r2SCAN meta-GGA predicts that FeNiBe3 in Cmcm has a theoretical band gap of 0.0 eV.

r²SCAN+rVV10 predicts that KCu$_2$NbS$_4$ in Ama2 has a theoretical band gap of 1.9 eV.

r2SCAN meta-GGA gives NaSb in P4/mmm a theoretical band gap of 0.0 eV. As measured, NaSb (monoclinic, P21/c) has a band gap of 0.8 eV (approximate).

HSE06 hybrid DFT gives Ca6ZrO8 in Fm-3m a theoretical band gap of 5.8 eV.

HSE06 hybrid DFT predicts that r-BN has a theoretical band gap of 5.4 eV. Experiment gives it an optical gap of 5.95 eV (3-layer polytype, 8 K, micro-photoluminescence).

HSE06 with spin-orbit coupling predicts that beta-GaSe in P63/mmc has a theoretical band gap of 1.6 eV. When it is measured, the band gap is 2.0 eV.

HSE06 hybrid DFT predicts that SrBeSbH in P3m1 has a theoretical band gap of 2.0 eV.

r2SCAN meta-GGA gives TlTaB$_2$O$_6$ in Pmn2$_1$ a theoretical band gap of 4.1 eV.

r²SCANh gives InAlSiO4 in P21/c a theoretical band gap of 3.3 eV.

r²SCAN+rVV10 predicts that BaBr$_2$ in Pbca has a theoretical band gap of 5.1 eV.

HSE06+D3 predicts that K2NiF4-type Ba$_2$ZrO$_4$ has a theoretical band gap of 4.6 eV.

HSE06 hybrid DFT predicts that NaP in P2$_1$2$_1$2$_1$ has a theoretical band gap of 1.6 eV.

HSE06 hybrid DFT predicts that LiO$_2$ in I4/mmm has a theoretical band gap of 0.9 eV.

G0W0 with spin-orbit coupling gives Li$_2$PtH$_4$ in P4$_2$/mnm a theoretical band gap of 4.0 eV.

HSE06 hybrid DFT predicts that MgWO$_4$ in C2 has a theoretical band gap of 4.4 eV. When MgWO4 (wolframite, P2/c) is measured, the band gap is 4.06 eV (direct, optical absorption).

HSE06+D3 predicts that YSeI in Pmmn has a theoretical band gap of 2.8 eV.

HSE06 hybrid DFT predicts that HgGeTeO$_6$ in P312 has a theoretical band gap of 2.4 eV.

HSE06 hybrid DFT predicts that Sb$_3$O$_3$(BO$_3$) in R3 has a theoretical band gap of 4.4 eV.

DFT (PBEsol) gives purple plague (AuAl2) in Fm-3m a theoretical band gap of 0.0 eV. In experiments on it, the band gap is 0 eV (a metal, no gap).

HSE06 hybrid DFT predicts that LiICl4 in P-1 has a theoretical band gap of 3.2 eV.

r2SCAN meta-GGA predicts that BC2N in Pmm2 has a theoretical band gap of 2.0 eV. When BC2N (phase not stated) is measured, the band gap is 2.0 eV.

DD-RSH-CAM with spin-orbit coupling gives GeAsS in C2/m a theoretical band gap of 1.1 eV.

HSE06 hybrid DFT gives AlVO$_4$ in P2/c a theoretical band gap of 2.8 eV.

HSE06 hybrid DFT gives ZnTe$_2$O$_5$ in Pbcn a theoretical band gap of 3.3 eV.

HSE06 hybrid DFT gives delafossite CuScO2 in R-3m a theoretical band gap of 3.6 eV. Measurements on it find an optical gap of 3.88 eV (3-layer polytype, powder, UV-vis absorption spectra).

r2SCAN meta-GGA gives Bi8GaB23S48 in P1 a theoretical band gap of 2.6 eV.

r2SCAN meta-GGA gives PbPO$_3$F in Cc a theoretical band gap of 4.6 eV.

HSE06 hybrid DFT gives Tl2ZnI4 in P21 a theoretical band gap of 3.7 eV.

HSE06 hybrid DFT gives RbBF$_4$ in F$\bar{4}$3m a theoretical band gap of 9.5 eV.

HSE06 hybrid DFT predicts that K$_2$PdBr$_4$ in P4/mmm has a theoretical band gap of 2.5 eV. Experiment gives K2PdBr4 (P4/mmm) an optical gap of 1.82 eV (single crystal, 8 K, optical absorption).

HSE06 hybrid DFT gives KFeS$_2$ in C2/c a theoretical band gap of 2.5 eV. In experiments on it, the band gap is 0.35 eV.

HSE06 hybrid DFT predicts that LiSrSb in P6$_3$/mmc has a theoretical band gap of 1.3 eV.